Computed values

Calculations on tetragonal Al$_{2}$ZnSiN$_{4}$ (space group I$\bar{4}$2m, No. 121) (lattice parameters set to ZnAl$_{2}$GeN$_{4}$ values) with PET-MAD-S 1.6 (machine-learned potential) yield a shear modulus (Hill average) of 124.4 GPa, a Young's modulus (Hill average) of 298.7 GPa, an elastic constant C11 of 267.4 GPa, an elastic constant C12 of 113.4 GPa, an elastic constant C13 of 115.4 GPa and an elastic constant C33 of 271.9 GPa.

Calculations on H5PCl2 (space group Imm2) with vdW-DF2 yield an energy of formation of -0.33 eV per atom.

Calculations on monoclinic In$_{2}$ZnCu$_{2}$Se$_{5}$ (space group Cm, No. 8) with HSE06 yield a calculated smallest direct gap of 0.766 eV.

With GGA-PBEsol, we obtain for Ti2MoSiGe5 (space group C2) a volume of 14.9 Å³ per atom.

Calculations on AgAlS2 (space group P42/m) with r2SCAN+D3(BJ) yield a volume of 25.7 Å³ per atom. As measured, AgAlS2 (P3m1) has a volume of 18.14 Å³/atom (diffraction).

Calculations on monoclinic Pt$_{2}$K$_{4}$Te$_{3}$Se (space group Cm, No. 8) (under biaxial strain of +1.6% in the (100) plane, other dimensions fixed) with MACE-MPA-0 (machine-learned potential) yield an energy relative to the unstrained cell of 3.575 meV/atom and a mean in-plane stress, positive in tension of 1.075 GPa.

With PET-OMAD-S+D3(BJ) (machine-learned potential), we obtain for rhombohedral Ga$_{4}$B$_{3}$As$_{7}$ (space group R3m, No. 160) (under biaxial strain of +2% in the (0001) plane, other dimensions fixed) an energy relative to the unstrained cell of 8.736 meV/atom and a mean in-plane stress, positive in tension of 3.722 GPa.

Calculations on rhombohedral HfMg$_{2}$GeO$_{6}$ (space group R3, No. 146) (under uniaxial strain of +3.6% in the [0001] direction, other dimensions fixed) with r²SCAN yield a hole mass (harmonic mean over directions) of 1.551 m_e, an energy relative to the unstrained cell of 9.952 meV/atom and a uniaxial stress, positive in tension of 8.772 GPa.

With GGA-PBEsol, we obtain for tetragonal InAu$_{2}$Gd$_{2}$ (space group P4/mbm, No. 127) an energy of formation of -0.83 eV per atom.

With HSE06, we obtain for tetragonal MnRb$_{2}$Br$_{4}$ (space group I4/mmm, No. 139) (remark: not the ground state) a lattice constant a of 5.398 Å, a lattice constant c of 17.05 Å, a density of 3.646 g/cm³ and a mean distance to the nearest neighbour of 2.906 Å.

Calculations on YInPb2O7 (space group Imma) (on the lattice of YInRu2O7) with r²SCAN yield a mean distance to the nearest neighbour of 2.089 Å and a mean distance from the Pb site to its 6 nearest neighbours of 2.065 Å.

With r²SCAN, we obtain for Pt2GeSn (space group Fdd2) a calculated band gap of 0.00 eV.

With LDA, we obtain for tetragonal Pb$_{6}$AgBa (space group P4/mmm, No. 123) (lattice parameters set to BaAgIn$_{6}$ values) (remark: doubtful) a density of states within about 0.2 eV of the Fermi level of 0.343 states/eV per atom.

With M06-HF, we obtain for orthorhombic GaIn$_{5}$P$_{4}$Sb$_{2}$ (space group Pmm2, No. 25) (under biaxial strain of +0.8% in the (010) plane) a calculated smallest direct gap of 4.948 eV.

With r²SCAN, we obtain for rhombohedral Si$_{3}$Ge$_{6}$C (space group R3m, No. 160) (ε_[0001] = -2%, uniaxial) a volume of 19.5 Å³ per atom.

Calculations on SrBi2O4 (space group C2/m) (at 3 GPa) with LDA (remark: doubtful) yield a hole mass (harmonic mean over directions) of 1.553 m_e.

Calculations on monoclinic In$_{2}$Se$_{3}$S$_{2}$ (space group Cm, No. 8) with GGA-PBEsol yield an energy of formation of -0.34 eV per atom.

Calculations on YAP (yttrium orthoaluminate) with HSE06 yield a calculated smallest direct gap of 7.372 eV.

With HSE06, we obtain for tetragonal HfRb$_{4}$Te$_{4}$ (space group I$\bar{4}$2m, No. 121) an energy of formation of -1.09 eV per atom.

Calculations on Ba2OHI (space group P-1) (P-1 order with 57% unlike pairs) with HSE06 (remark: doubtful: it includes the strain energy of another functional's geometry) yield an energy relative to the C2/m order of -1.315 meV/atom.

With HSE06, we obtain for monoclinic NiHf$_{2}$Si$_{2}$ (space group C2/m, No. 12) (under biaxial strain of -1.2% in the (001) plane) a calculated band gap of 0.00 eV.

With MACE-MPA-0 (machine-learned potential), we obtain for Hf6GaAs2 (space group P3) a bulk modulus of 137 GPa.

Calculations on CaMg5As4 (space group P-3m1) with mBJ yield a calculated smallest direct gap of 2.083 eV.

Calculations on YAB (YAl3B4O12) (space group R32) (at 12 GPa) with GGA-PBEsol yield a volume of 8.5 Å³ per atom. Experimentally, YAl3B4O12 (R32) at ambient pressure has a volume of 9.03 Å³/atom (diffraction).

Calculations on trigonal Mo$_{2}$HfS$_{8}$ (space group P$\bar{3}$m1, No. 164) with MVS yield a hole mass (harmonic mean over directions) of 1.365 m_e.

Calculations on rhombohedral WLi$_{2}$NaF$_{6}$ (space group R$\bar{3}$, No. 148) with GGA-PBEsol (remark: doubtful: the average over energy may be far from the value at the Fermi level itself, and can even change the other way) yield a density of states within about 0.2 eV of the Fermi level of 1.608 states/eV per atom.

With GGA-PBEsol, we obtain for tetragonal lithium aluminum telluride (space group I$\bar{4}$2d, No. 122) (remark: without LO-TO splitting) a top optical phonon of 336 cm⁻¹.

Calculations on trigonal ZnMgSe$_{2}$ (space group P3m1, No. 156) with GGA-PBEsol yield a static permittivity of 8.8.

Calculations on cubic GaPtIrFe (space group F$\bar{4}$3m, No. 216) (lattice parameters set to FeIrNiGa values) with HSE06 yield a density of states within about 0.2 eV of the Fermi level of 0.471 states/eV per atom, a spin polarisation near the Fermi level of -50.69 % and a largest spin moment on one atom of 3.523 μB.

With G0W0+BSE, we obtain for monoclinic indium niobate (ε_[010] = +1.5%, uniaxial) (remark: doubtful: the step to a band edge, which was taken from another method's bands, may not hold here) a median energy of the optical transitions of 8.174 eV.

Calculations on monoclinic Au$_{8}$Fe$_{3}$ (space group C2/m, No. 12) (alternating spin-up and spin-down (010) planes) with HSE06 yield a calculated band gap of 0.00 eV.

Calculations on ZrMoSi2C4 (space group P3m1) with MS-PBEl (remark: doubtful: it includes the strain energy of another functional's geometry) yield an energy of formation of 0.13 eV per atom.